First-principles data

rhombohedral ZrTi$_{5}$CrN$_{7}$ (R3m) by PET-OMat-S (machine-learned potential) -> lowest optical phonon frequency at Γ (imaginary shown as negative) 91.84 1/cm
Mn2O3 (R-3) by SevenNet-l3i5 (machine-learned potential) (remark: without LO-TO splitting) -> highest optical phonon frequency at Γ 554 1/cm
CaSc2Pt3 (P4/mmm) by MACE-MPA-0 (machine-learned potential) -> lowest optical phonon frequency at Γ (imaginary shown as negative) 51.69 1/cm
cubic CuPt$_{4}$Ti (F$\bar{4}$3m) by DFT-PBEsol (remark: doubtful) -> bulk modulus B$_{0}$ 221 GPa
rhombohedral Ni$_{4}$AsN$_{7}$ (R3), on the lattice of Pd4AsN7 by DFT-PBEsol -> calculated band gap 0.0 eV
orthorhombic Al$_{2}$RuSr (Cmcm), on the lattice of SrNiAl2 by DFT-r2SCAN -> mean NN distance 2.637 Å, avg. NN distance at the Ru site (6 neighbors) 2.509 Å
A15 PtMo$_{3}$, +2% biaxial strain in the (001) plane by MS1 -> density of states N(E) averaged over approximately E$_{F}$ ± 0.2 eV 1.048 states/eV per atom, strain energy E$_{s}$ 20.56 meV per atom, mean biaxial stress (tension positive) 10.70 GPa
cubic Nb (niobium) (Fm$\bar{3}$m) by GFN1-xTB (tight binding) -> V/N 19 A^3/atom; vs measured: Nb (Im-3m): volume = 18.56 Å³/atom (diffraction)
monoclinic Ti$_{2}$HfScN$_{4}$ (P2/m) by DFT-r2SCAN -> density of states N(E) averaged over approximately E$_{F}$ ± 0.2 eV 0.370 states/eV per atom
L12 Co$_{3}$Pt, on the lattice of PtCu3 by EAM (force field) -> lowest optical phonon frequency at Γ (imaginary shown as negative) 151.4 1/cm
tetragonal CuAg$_{9}$ (P4/m) by DFT-PBEsol -> calculated band gap 0.0 eV
orthorhombic NiLa (Cmcm) by HISS (remark: doubtful: it relaxed to a cell whose proportions differ from the given one's by over 8%) -> calculated band gap 0.0 eV; vs measured: band gap = 0 eV (a metal, no gap)